Calculated properties

Formula, Space group, System, Functional, Remark, Mean atomic volume [Å3/atom], measured
TlGaAlP3 (thallium gallium aluminum phosphide), Imm2, -, DFT-PBEsol, -, 22.3, -
Li2AgF3 (lithium silver fluoride), C2/m, -, BLYP, doubtful: it relaxed to a cell whose proportions differ from the given one's by over 8%, 11.9, -
TaNbSb2 (tantalum niobium antimonide), P1, P1 atomic arrangement with 69% mixed pairs, DFT-PBEsol, -, 20.7, -
Au4NF, P-43m, at 5 GPa, DFT-PBEsol, doubtful, 17.7, -
L12 PdCu3, Pm-3m, -, DFT (LDA), -, 11.8, volume 12.56 Å³/atom (diffraction)
Hg2STe, R-3m, -, PET-OMat-S (machine-learned potential), -, 25.4, -
Cd5STe4, R3m, -0.8% uniaxial strain parallel to [11-20], PET-OMat-S (machine-learned potential), -, 34.1, -
Mg3Zn2S5 (magnesium zinc sulfide), Immm, -, PBE+D3(BJ), -, 16.8, -
Al3B3N5Sb, Amm2, -, DFT-PBE, -, 13.9, -
HfZrTi2O8, Cmm2, -, DFT-PBEsol, -, 11.4, -
MgCd4ZnS6 (magnesium cadmium zinc sulfide), P3m1, +1.2% equibiaxial strain in (10-10), DFT-PBEsol, -, 23.7, -
Mo2SSe3, P3m1, +2.4% uniaxial strain parallel to [0001], PET-OMAD-S+D3(BJ) (machine-learned potential), -, 18.4, -